First-principles data

* NiAg (Pm-3m), (110) surface, 17.0 Å film: DFT (PBEsol) magnetization M 0.14 Bohr magnetons per atom
* InGa3Al2N6 (P3m1), C substituting for N (site 3 of 6), 1 in 18: DFT (PBE) (remark: doubtful: the moment doesn't fit the electron count, so bands are partly filled on this k-mesh) net spin magnetic moment per cell 0.751 Bohr magnetons, maximum spin magnetic moment on a single atom 0.193 Bohr magnetons
* beta-CsCl, (001) surface, 10.6 Å thick film: PW91 calculated direct band gap 4.691 eV; vs experiment: bulk CsCl (Pm-3m): band gap 8.2 eV
* rhombohedral LaOF, (112̄0) surface, 4.0 Å thick film: DFT (PBEsol) average nearest-neighbour interatomic distance 2.278 Å, slab thickness d between the centres of the outermost atoms 2.096 Å, minimum distance between any two atoms 2.220 Å
* HfTaC₂ (R3̄m), Hf_Ta× defect, 28 atoms/cell: DFT-LDA D(E) averaged from about 0.4 eV below to about 0.4 eV above E_F 0.253 states/eV per atom
* Cu₂GaAl₂ (P3m1): DFT (PBEsol) formation energy -0.14 eV atom⁻¹
* ordered W₀.₅Mo₀.₅O₂ (P6̄m2), Cl_O defect (next to 3 W), Cl doping level: 25%: DFT-LDA (remark: doubtful) net spin magnetic moment per cell 0.063 Bohr magnetons, maximum spin magnetic moment on a single atom 0.049 Bohr magnetons
* Ge2S3Se, sheet: DFT (PBEsol) (remark: doubtful) conduction band minimum below the vacuum level 5.66 eV
* alpha-quartz GeO2 (P3221), neutral F interstitial, 27-atom cell: HSE06@PBE calculated occupied-unoccupied gap 2.560 eV, net spin magnetic moment per cell 1 Bohr magnetons, maximum spin magnetic moment on a single atom 0.368 Bohr magnetons
* LiGaGe (F4̄3m): PET-OMat-S (machine-learned potential) volume 18.1 A^3/atom; vs experiment: LiGaGe (P63mc): volume 17.07 Å³/atom (diffraction)
* Pt₂Bi₃ (P6₃/mmc): DFT-LDA D(E) averaged from about 0.4 eV below to about 0.4 eV above E_F 0.486 states/eV per atom
* ZrGa₃ (I4/mmm): DFT (PBEsol) D(E) averaged from about 0.2 eV below to about 0.2 eV above E_F 0.279 states/eV per atom, mean Fermi speed 7.307 10⁵ m/s
* ordered CdSe₀.₄Te₀.₆ (Cm), Cd_Te× defect (site 3 of 3), 30 atoms/cell: DFT (PBE) average outward displacement of the defect's nearest neighbors -0.041 Å, maximum change in position of a host atom 0.853 Å
* Mo9B5P (C2/m), far pair: DFT (PBE) D(E) averaged from about 0.4 eV below to about 0.4 eV above E_F 0.608 states/eV per atom, E(pair) − E(isolated defects) -0.083 eV
* MoReS₄ (Cc), sheet, layer count 1: r2SCAN+D3(BJ) formation energy -0.65 eV atom⁻¹
* SiC (P6₃/mmc): DFT (PBE) (remark: doubtful) D(E) averaged from about 0.4 eV below to about 0.4 eV above E_F 0.093 states/eV per atom